Compound  Space group  experiment  Theory  Result
Na2CuSb  Cmcm  -  HSE06  theoretical lowest direct bandgap 1.26 eV
Ba₂O₆PoTi  R3̄  -  r²SCANh  theoretical lowest direct bandgap 3.16 eV; crystallographic density Dx 7.11 g/cm^3; E_compound − E_competing phases 18 meV/atom
cesium zinc antimonide CsZnSb  P6₃/mmc  -  HSE06  theoretical lowest direct bandgap 1.23 eV
CaIrO3-type Al2O3  Cmcm  Al2O3 (corundum, R-3c): band gap 9.1 eV (300 K, normal-incidence specular reflectance)  r²SCAN  theoretical lowest direct bandgap 5.58 eV
barium zinc phosphide Ba₂ZnP₂  Ibam  -  PBE  theoretical lowest direct bandgap 0.86 eV
F₁₂Sb₃Sc  Cm  -  HSE06  theoretical lowest direct bandgap 6.27 eV
CsCdP  P4/nmm  -  HSE06  theoretical lowest direct bandgap 1.13 eV
palladium zirconium sulfide PdZrS₂  P3m1  -  HSE06  theoretical lowest direct bandgap 1.14 eV
orthorhombic GeS  Pnma  smallest direct gap 1.6 eV (single crystal, room-temperature absorption)  HSE06  theoretical lowest direct bandgap 0.59 eV
KTaF₆ (potassium hexafluorotantalate)  Fm3̄m  -  r²SCAN0  theoretical lowest direct bandgap 10.16 eV; crystallographic density Dx 2.97 g/cm^3; E_compound − E_competing phases 8 meV/atom
NaAg2SeI  Fmm2  -  HSE06  theoretical lowest direct bandgap 1.57 eV
BiSI (bismuth sulfide iodide)  C2/m  BiSI (Pnma): smallest direct gap 1.63 eV (room-temperature photoluminescence peak)  r²SCAN+D4  theoretical lowest direct bandgap 1.98 eV
H₃KLi₂O₃  Ama2  -  HSE06  theoretical lowest direct bandgap 6.78 eV
scandium zirconium titanium nitride ScZrTi₂N₅  Cm  -  PBEsol  theoretical lowest direct bandgap 0.98 eV
AgPdCrF6  F-43m  -  r²SCAN+U  theoretical lowest direct bandgap 2.36 eV
copper scandium sulfide CuScS₂  P3m1  smallest direct gap 2.3 eV (optical absorption)  r²SCANh  theoretical lowest direct bandgap 2.47 eV; crystallographic density Dx 3.94 g/cm^3; E_compound − E_competing phases -28 meV/atom
potassium lithium vanadium oxide K₂LiVO₄  C222₁  -  HSE06  theoretical lowest direct bandgap 5.68 eV
HgCd2O3  C2/m  -  HSE06  theoretical lowest direct bandgap 1.23 eV
CdCN2  R3  -  HSE06  theoretical lowest direct bandgap 2.96 eV
SSb₂Te₂  P2₁/m  -  HSE06  theoretical lowest direct bandgap 1.05 eV
Tl₂CO₃ (thallium(I) carbonate)  Cm  -  r²SCAN  theoretical lowest direct bandgap 3.41 eV
O₆RbSbTe  Imma  -  HSE06  theoretical lowest direct bandgap 3.16 eV
LaO₆SbZr  P312  -  HSE06  theoretical lowest direct bandgap 5.08 eV
thallium silver zinc telluride TlAgZn₂Te₄  I4̄2m  -  HSE06  theoretical lowest direct bandgap 0.89 eV
LiCaAlF₆ (lithium calcium aluminum fluoride)  R3  LiCaAlF6 (P-31c): optical gap 11.07 eV (VUV absorption edge at 112 nm); LiCaAlF6 (trigonal, P-31c): density 2.99 g/cm³ (300 K)  HSE06  theoretical lowest direct bandgap 9.80 eV; crystallographic density Dx 2.80 g/cm^3; E_compound − E_competing phases 35 meV/atom
MgB₂O₄ (magnesium metaborate)  P2₁/c  -  PBE0  theoretical lowest direct bandgap 7.69 eV; crystallographic density Dx 2.85 g/cm^3; E_compound − E_competing phases 73 meV/atom
BaSrThO4  Cmc21  -  HSE06  theoretical lowest direct bandgap 4.31 eV
lithium copper oxide Li₅CuO₄  C2/m  -  r²SCANh  theoretical lowest direct bandgap 2.68 eV; crystallographic density Dx 2.91 g/cm^3; E_compound − E_competing phases 10 meV/atom
AlAsO4  Cmcm  -  HSE06  theoretical lowest direct bandgap 5.09 eV
lanthanum lutetium selenide LaLuSe₃  Pnma  -  HSE06  theoretical lowest direct bandgap 0.99 eV
francium hafnium chloride Fr₂HfCl₆  P3̄m1  -  HSEsol  theoretical lowest direct bandgap 5.57 eV; crystallographic density Dx 4.91 g/cm^3; E_compound − E_competing phases 13 meV/atom
lithium magnesium hydride LiMg₂H₅  Cmcm  -  r²SCAN  theoretical lowest direct bandgap 4.33 eV